| crystal | space group | system | method | remark | result | experiment |
|---|---|---|---|---|---|---|
| MnZnTe2 | #47 | - | GGA-PBE | doubtful: it includes the strain energy of another functional's geometry | enthalpy of formation -0.12 eV/atom | - |
| AlCr3B4 | #47 | - | GGA-PBE | - | mean atomic volume 8.7 Å³ per atom | volume = 8.83 Å³/atom (diffraction) |
| Ga4Al2P3As3 | #1 | -1% [010] uniaxial strain | GGA-PBEsol | - | E_strained − E_unstrained 0.815 meV/atom; uniaxial stress σ (positive in tension) -1.211 GPa | - |
| ordered Hf0.25Ti0.75O2 | #3 | biaxially strained by +1% in the (001) plane | r²SCAN | - | calculated bandgap energy 3.14 eV | - |
| AlYN2 | #166 | - | SCAN | - | calculated bandgap energy 1.10 eV | - |
| In4AlSb5 | Cm | - | PET-OMAD-S (machine-learned potential) | - | mean atomic volume 33.4 Å³ per atom | - |
| In3PAs2 | I-4m2 | - | PW91 | - | enthalpy of formation -0.25 eV/atom | - |
| Ga2PSb | R3m | - | GGA-PBEsol | - | mean atomic volume 24.6 Å³ per atom | - |
| Zn3S2Se | #156 | biaxially strained by -1.2% in the (11-20) plane | HSE06@PBE | - | calculated lowest direct bandgap 2.480 eV | - |
| Ti2MoWFe8 | P3m1 | - | GGA-PBEsol | doubtful | mean density of states in a window of roughly ±0.4 eV centred on EF 1.317 states/eV per atom; spin polarization near the Fermi level 1.88 %; highest spin magnetic moment among all atomic sites 0.789 μB | - |
| cubic perovskite AlLaO3 | - | - | GGA-PBE | - | enthalpy of formation -3.24 eV/atom | AlLaO3 (perovskite, R-3c): formation enthalpy = -1801.6 kJ/mol (298 K) |
| La2O3 | #191 | biaxially strained by +1% in the (0001) plane | GGA-PBEsol | - | softest optical mode frequency at q = 0 (negative if unstable) 69.36 cm-1; average high-frequency dielectric constant 3.707; long-wavelength index of refraction (isotropic average) 1.925 | unstrained La2O3 (P-3m1): electronic permittivity = 4 (from refractive index squared), refractive index = 2 |